Ba2SnGeO6 (P4/mmm) | DFT (PBEsol) | unit-cell parameter a: 4.038 Å | lattice parameter c: 8.009 Å | crystal density: 7.147 g/cc | mean nearest-neighbour distance: 2.131 Å | shortest Ba–neighbor distance in the first coordination shell: 2.781 Å | longest Ba–neighbour distance in the first coordination sphere: 2.908 Å
monoclinic Fe2 Ni3 Pd2 (C2/m, no. 12), +1.6% biaxial strain parallel to (001) | DFT (PBEsol) | unit-cell parameter a: 8.325 Å | unit cell dimension b: 3.654 Å | lattice parameter c: 5.650 Å | crystal density: 9.758 g/cc | mean nearest-neighbour distance: 2.503 Å | shortest Fe–neighbor distance in the first coordination shell: 2.486 Å
orthorhombic Ba3 Ge2 Si2 (Immm, no. 71) | r2SCAN meta-GGA | unit-cell parameter a: 4.192 Å | unit cell dimension b: 5.092 Å | lattice parameter c: 19.25 Å | crystal density: 4.958 g/cc | mean nearest-neighbour distance: 2.884 Å
tetragonal Al4 Co5 Ni1 (P4/mmm, no. 123), 5 GPa | DFT (PBEsol) | unit-cell parameter a: 2.802 Å | lattice parameter c: 13.82 Å | crystal density: 7.060 g/cc | mean nearest-neighbour distance: 2.407 Å | average nearest-neighbor distance at the 8-coordinate Ni site: 2.374 Å
gamma-InSe (R3m), +1% uniaxial strain along [1-100] | HSE06+D3 | unit-cell parameter a: 4.056 Å | lattice parameter c: 25.61 Å | crystal density: 5.327 g/cc | mean nearest-neighbour distance: 2.641 Å | shortest Se–neighbor distance in the first coordination shell: 2.641 Å | longest Se–neighbour distance in the first coordination sphere: 2.647 Å [measured: unstrained InSe (rhombohedral, R3m): density 5.53 g/cm³; unstrained InSe (γ-3R, R3m): a = 4, c = 24.946 Å (single crystal)]
hexagonal In3 Pd2 Y3 (P-62m, no. 189) | r2SCAN meta-GGA | unit-cell parameter a: 7.680 Å | lattice parameter c: 3.656 Å | crystal density: 7.326 g/cc | mean nearest-neighbour distance: 2.971 Å | shortest Y–neighbor distance in the first coordination shell: 2.942 Å | longest Y–neighbour distance in the first coordination sphere: 2.942 Å
tetragonal In1 Ni2 Np2 (P4/mbm, no. 127) | DFT (PBEsol) (remark: not the ground state) | unit-cell parameter a: 7.023 Å | lattice parameter c: 3.727 Å | crystal density: 12.76 g/cc | mean nearest-neighbour distance: 2.723 Å | shortest In–neighbor distance in the first coordination shell: 2.735 Å | longest In–neighbour distance in the first coordination sphere: 2.735 Å
tetragonal Mn2 Si1 Sn1 Y1 (I4mm, no. 107) | DFT (PBEsol) | unit-cell parameter a: 3.937 Å | lattice parameter c: 11.20 Å | crystal density: 6.608 g/cc | mean nearest-neighbour distance: 2.523 Å | shortest Si–neighbor distance in the first coordination shell: 2.335 Å | longest Si–neighbour distance in the first coordination sphere: 2.335 Å
monoclinic C1 La2 N1 Ni4 Sb2 (C2/m, no. 12), uniaxial strain ∥ [010]: -1.5% | r2SCAN meta-GGA | unit-cell parameter a: 12.05 Å | unit cell dimension b: 3.901 Å | lattice parameter c: 7.029 Å | crystal density: 7.859 g/cc | mean nearest-neighbour distance: 2.136 Å | shortest N–neighbor distance in the first coordination shell: 1.921 Å
monoclinic Co3 Cu2 Nb4 Ni3 (Pm, no. 6), +0.8% biaxial strain parallel to (001) | r2SCAN meta-GGA | unit-cell parameter a: 4.817 Å | unit cell dimension b: 7.736 Å | lattice parameter c: 4.790 Å | crystal density: 9.148 g/cc | mean nearest-neighbour distance: 2.488 Å | shortest Nb–neighbor distance in the first coordination shell: 2.722 Å
monoclinic S (P21/c, no. 14), -1% biaxial strain parallel to (010) | r2SCAN+D3(BJ) | unit-cell parameter a: 9.621 Å | unit cell dimension b: 7.778 Å | lattice parameter c: 9.225 Å | crystal density: 2.211 g/cc | mean nearest-neighbour distance: 2.002 Å | shortest S–neighbor distance in the first coordination shell: 1.975 Å [measured: S (P21/c): a = 9.68, b = 7.641, c = 9.409 Å (163 K, X-ray structure analysis, on the paper's own axes); unstrained S (monoclinic, P21/c): density 2 g/cm³ (298 K)]
tetragonal Ge3 Se5 Sn3 Te1 (P4mm, no. 99) | HSE06 hybrid DFT | unit-cell parameter a: 4.171 Å | lattice parameter c: 17.93 Å | crystal density: 5.837 g/cc | mean nearest-neighbour distance: 2.725 Å | shortest Te–neighbor distance in the first coordination shell: 2.823 Å | longest Te–neighbour distance in the first coordination sphere: 3.276 Å
orthorhombic Al3 Pt1 Y4 (Pmm2, no. 25), -4.5% biaxial strain parallel to (010) | r2SCAN meta-GGA | unit-cell parameter a: 3.715 Å | unit cell dimension b: 4.571 Å | lattice parameter c: 10.78 Å | crystal density: 5.728 g/cc | mean nearest-neighbour distance: 2.834 Å | shortest Al–neighbor distance in the first coordination shell: 2.741 Å
triclinic C5H10N2O7P2 (P-1, no. 2), 2 GPa | HSE06+D3 | unit-cell parameter a: 8.011 Å | unit cell dimension b: 8.122 Å | lattice parameter c: 8.327 Å | crystal density: 2.082 g/cc | mean nearest-neighbour distance: 1.154 Å | shortest C–neighbor distance in the first coordination shell: 1.074 Å [measured: C5H10N2O7P2 (P-1): a = 8.422, b = 8.604, c = 8.182 Å (298 K, powder X-ray diffraction, on the paper's own axes)]
cubic Cd3 V1 (Pm-3m, no. 221) | r2SCAN meta-GGA (remark: not the ground state) | unit-cell parameter a: 4.291 Å | crystal density: 8.160 g/cc | mean nearest-neighbour distance: 3.034 Å | shortest V–neighbor distance in the first coordination shell: 3.034 Å | longest V–neighbour distance in the first coordination sphere: 3.034 Å
monoclinic C4H2N4S4 (C2/c, no. 15), 1.5 GPa | HSE06+D3 | unit-cell parameter a: 9.324 Å | unit cell dimension b: 4.720 Å | lattice parameter c: 17.42 Å | crystal density: 2.062 g/cc | mean nearest-neighbour distance: 1.359 Å | shortest H–neighbor distance in the first coordination shell: 1.082 Å [measured: C4H2N4S4 (C2/c): a = 9.706, b = 4.898, c = 18.008 Å (single crystal, 291 K, single-crystal X-ray diffraction, on the paper's own axes)]
Cu5Ge (R32) | r2SCAN meta-GGA | unit-cell parameter a: 4.455 Å | lattice parameter c: 12.57 Å | crystal density: 8.998 g/cc | mean nearest-neighbour distance: 2.565 Å | shortest Cu–neighbor distance in the first coordination shell: 2.563 Å | longest Cu–neighbour distance in the first coordination sphere: 2.577 Å
tetragonal Ir6 Sc1 V1 (P4/mmm, no. 123) | r2SCAN meta-GGA | unit-cell parameter a: 5.494 Å | lattice parameter c: 3.846 Å | crystal density: 17.87 g/cc | mean nearest-neighbour distance: 2.679 Å | shortest Sc–neighbor distance in the first coordination shell: 2.747 Å | longest Sc–neighbour distance in the first coordination sphere: 2.790 Å
orthorhombic Cr1 Sb2 Ti6 (Amm2, no. 38) | DFT (PBEsol) | unit-cell parameter a: 3.377 Å | unit cell dimension b: 12.60 Å | lattice parameter c: 7.256 Å | crystal density: 6.267 g/cc | mean nearest-neighbour distance: 2.635 Å | shortest Cr–neighbor distance in the first coordination shell: 2.427 Å
In4BAs3Sb2 (Cm) | r2SCAN meta-GGA | unit-cell parameter a: 14.13 Å | unit cell dimension b: 4.231 Å | lattice parameter c: 10.43 Å | crystal density: 5.690 g/cc | mean nearest-neighbour distance: 2.472 Å | β (conventional cell): 118.6 degrees
orthorhombic Ir1 Ru5 (Cmmm, no. 65), 6 GPa | r2SCAN meta-GGA | unit-cell parameter a: 3.780 Å | unit cell dimension b: 11.33 Å | lattice parameter c: 3.778 Å | crystal density: 14.32 g/cc | mean nearest-neighbour distance: 2.662 Å | shortest Ru–neighbor distance in the first coordination shell: 2.656 Å
monoclinic N2 O1 Zr2 (C2/m, no. 12), +1% biaxial strain parallel to (100) | r2SCAN meta-GGA | unit-cell parameter a: 13.53 Å | unit cell dimension b: 3.331 Å | lattice parameter c: 8.320 Å | crystal density: 6.118 g/cc | mean nearest-neighbour distance: 2.147 Å | shortest O–neighbor distance in the first coordination shell: 2.210 Å
Sr2AlNbO6 (Fm-3m) | HSE06 hybrid DFT | unit-cell parameter a: 7.772 Å | crystal density: 5.533 g/cc | mean nearest-neighbour distance: 2.087 Å [measured: a = 7.786 Å (experimental cell edge)]
orthorhombic S3 Zr1 (Cmcm, no. 63), 3 GPa | HSE06+D3 | unit-cell parameter a: 5.027 Å | unit cell dimension b: 17.67 Å | lattice parameter c: 3.585 Å | crystal density: 3.909 g/cc | mean nearest-neighbour distance: 2.316 Å | shortest Zr–neighbor distance in the first coordination shell: 2.580 Å [measured: S3 Zr1 (monoclinic, P21/m) at ambient pressure: density 3.66 g/cm³ (298 K)]